formula	space group	system	theory	remark	result	experimental value
In4Sb3As	P-43m	neutral As vacancy, 32-atom cell, from the pure elements	DFT-PBE	doubtful: it includes the strain energy of another functional's geometry	defect formation energy 2.18 eV	-
Bi₃SbTe₆	#8	nanosheet, 2 layers	DFT-HSE06	-	ionization energy 5.13 eV	-
Sr₄As₂O	#139	barium at the strontium position (10-fold site), 1 in 20	DFT-PBE	doubtful: it includes the strain energy of another functional's geometry	substitution energy -0.01 eV	-
InGa₂AsSb₂	#156	selenium at the antimony position (next to 1 Ga and 3 In), 1 in 8	rSCAN	-	density of states within about 0.4 eV of the Fermi level 0.116 states/eV per atom	-
GeSi₃O₈	#10	nitrogen at the oxygen position (site 3 of 4), 1 in 32	PBEsol0	doubtful	theoretical widest gap near the Fermi level 3.678 eV	-
tetragonal PdO	P42/mmc	neutral O vacancy, 32-atom cell	DFT-PBE	-	theoretical gap between filled and empty levels 0.000 eV	-
wurtzite SiGe	P63mc	(10-10) surface, 10.2 Å film, hydrogen-capped	DFT-PBEsol	-	ionization energy 4.38 eV	-
TiTaGe₂Si₂ (110)	#22	8.4 Å film	DFT-PBE	doubtful: it includes the strain energy of another functional's geometry	surface energy 2.05 J/m2	-
Hf₄PtS₈Se₂	#8	-	PBE+D3(BJ)	-	volume 21.6 Å³/atom	-
cristobalite-type boron arsenate	#82	-	revPBE+D3(BJ)	-	theoretical widest gap near the Fermi level 4.543 eV; theoretical gap between filled and empty levels 4.543 eV	-
W-Mo compound WMo	#65	(010) slab, 4.5 Å film	DFT-PBEsol	-	work function 4.56 eV	-
MgPb	Pmma	(100) surface, 16.0 Å film	r2SCAN+rVV10	doubtful: the k-mesh, or the interpolation on it, may be too coarse	density of states within about 0.2 eV of the Fermi level 0.362 states/eV per atom	-
In₄TeSSe₂	#8	-	PBE+D4	doubtful: the gap is so narrow that the bands may be inverted	hole mass (harmonic mean over directions) 0.080 m_e	-
In2PN	P-4m2	neutral P vacancy, 32-atom cell, from the pure elements	DFT-PBE	-	defect formation energy 0.87 eV	-
Mg₂TiGeO₆	#146	neutral germanium self-interstitial, 40-atom cell	HSE03	doubtful	theoretical widest gap near the Fermi level 2.583 eV	-
CdI2-type hafnium(IV) selenide	-	nanosheet, 3 layers	DFT (LDA)	-	theoretical smallest direct gap 1.230 eV	bulk HfSe2 (1T, P-3m1): smallest direct gap 2.02 eV (reflectivity)